Calculated properties

At the r²SCAN level, CsCl2 (cesium chloride) (space group P4_2/nmc) shows a net moment of 0.00 μB/atom. According to HSE06, SrCa2BN3 (space group P4/mmm) has a calculated band gap of 0.91 eV. According to HSE06, K5ZnAs2Br (space group P3m1) has a calculated band gap of 1.41 eV. According to r²SCAN, NaCuMnS2 (sodium copper manganese sulfide) (space group P3m1) has a volume of 18.2 Å³/atom. When Fe3GaTe2 (P63/mmc) is measured, the saturation moment per atom is 0.8039 μB (hexagonal layered, 2 K, SQUID magnetometry). According to PBE, iron gallium telluride (space group P6_3/mmc) has a net moment of 0.98 μB/atom. According to r²SCAN+rVV10, KVO2(OH) (space group Pm) has a largest atomic moment of 0.84 μB, a magnetisation of 0.00 T, a size of the spin polarisation at Fermi level of 0.0 % and a lead of parallel spins over the best other order of -14 meV per magnetic atom. According to HSE06, arsenic anhydride (space group C2/c) has a calculated band gap of 4.01 eV. At the r²SCAN+rVV10 level, CsIrCl5 (cesium iridium chloride) (space group P2/c) shows a volume of 25.7 Å³/atom. According to r²SCAN+U, Ag9FeO10 (silver iron oxide) (space group C2/m) has a volume of 13.0 Å³/atom. According to r²SCAN, TcMnP (space group Pnma) has a density of 7.31 g/cm³, an energy above competing phases of -58 meV/atom, a cohesive energy of 4.87 eV/atom and a states at Fermi level of 0.35 per eV per atom. At the r²SCAN level, the Y-Ni-Ag compound Y2Ni15Ag2 (space group R-3m) shows an energy of formation of -0.10 eV/atom. At the r²SCAN level, A-site-ordered perovskite BaLaCo2O6 (space group P4/mmm) shows an energy of formation of -2.22 eV/atom. According to r²SCAN+U+rVV10, MnNbI4Cl2 (space group C2) (remark: the magnetic order is undecided) has a net moment of 0.50 μB/atom. According to r²SCAN, Cu3ScS3 (copper scandium sulfide) (space group R-3) has an energy of formation of -0.94 eV/atom. At the r²SCAN+U level, MnSnO4 (manganese tin oxide) (space group Cmmm) shows a swelling on filling with Li of 19.0 %, a mean voltage on filling with Li of 2.71 V, a mean binding energy of Li in the voids of 2.71 eV per atom, a Li atoms taken up per formula unit of 1 and an energy above rivals once filled with Li of 112 meV per atom. According to PBE, Sr2PbO4 (space group Pbam) has a density of 6.55 g/cm³, an energy above competing phases of -49 meV/atom and a cohesive energy of 4.71 eV/atom.